{"formula": "MnGa4", "sg": "Im-3m", "xc": "B3LYP", "cell parameter a [Å]": 5.716, "measured": "a = 5.596 Å (cubic PtHg4 type, 300 K, powder X-ray diffraction)"}
{"formula": "rock-salt TaC", "sg": "Fm-3m, #225", "xc": "RPBE", "C33 [GPa]": 696, "C44 [GPa]": 174, "C66 [GPa]": 174, "measured": "C44 = 190 GPa (B1, single crystal, neutron data)"}
{"formula": "Fe2BP3O12", "sg": "P6_3/m, #176", "xc": "RPBE", "volume [A^3/atom]": 12.5, "measured": "volume = 11.52 Å³/atom (293 K, diffraction)"}
{"formula": "Pt2Si", "sg": "I4/mmm, #139", "xc": "revTPSS", "heat of formation [eV atom⁻¹]": -0.69, "measured": "formation enthalpy = -190 kJ/mol (298.15 K, calorimetry)"}
{"formula": "rock-salt CaO", "xc": "r2SCAN", "C44 [GPa]": 79.7, "C66 [GPa]": 79.7, "measured": "C44 = 80.03 GPa (lime, single crystal, 298 K)"}
{"formula": "Sc5Ga3", "sg": "P6_3/mcm, #193", "xc": "AM05", "heat of formation [eV atom⁻¹]": -0.54, "measured": "formation enthalpy = -475 kJ/mol (give or take 0.021, by high-temperature direct synthesis calorimetry)"}
{"formula": "BeTe", "sg": "F-43m, #216", "xc": "revPBE", "isotropic shear modulus [GPa]": 39.4, "polycrystalline Young's modulus E [GPa]": 94.7, "ν_iso": 0.203, "C11 [GPa]": 92.6, "C12 [GPa]": 33.6, "C13 [GPa]": 33.6, "measured": "BeTe (F-43m): C11 = 89 GPa (film, Raman frequencies of folded acoustic phonons)"}
{"formula": "Pt", "sg": "Fm-3m, #225", "xc": "optB88-vdW", "C33 [GPa]": 298, "C44 [GPa]": 52.8, "C66 [GPa]": 52.8, "measured": "C44 = 76.5 GPa (single crystal, 300 K)"}
{"formula": "spinel NiCr2O4", "sg": "Fd-3m, #227", "xc": "optB86b-vdW", "cell parameter a [Å]": 8.256, "measured": "a = 8.32 Å (H1_1 (spinel type), diffraction)"}
{"formula": "Pb4FeSb6S14", "sg": "P2_1/c, #14", "xc": "vdW-DF3-opt2", "calculated minimum vertical gap between the valence and conduction bands [eV]": 0.33}
{"formula": "low-BaSi2O5", "case": "cell and ions relaxed in r2SCAN+rVV10", "xc": "r2SCAN", "optical permittivity ε_opt": 2.65}
{"formula": "BaLa2In2S7", "sg": "Pbam, #55", "case": "with r2SCAN cell and atomic positions", "xc": "r2SCAN with independent particles and HSE06's gap, where absorption reaches 1 per μm", "calculated Eg^opt [eV]": 2.58}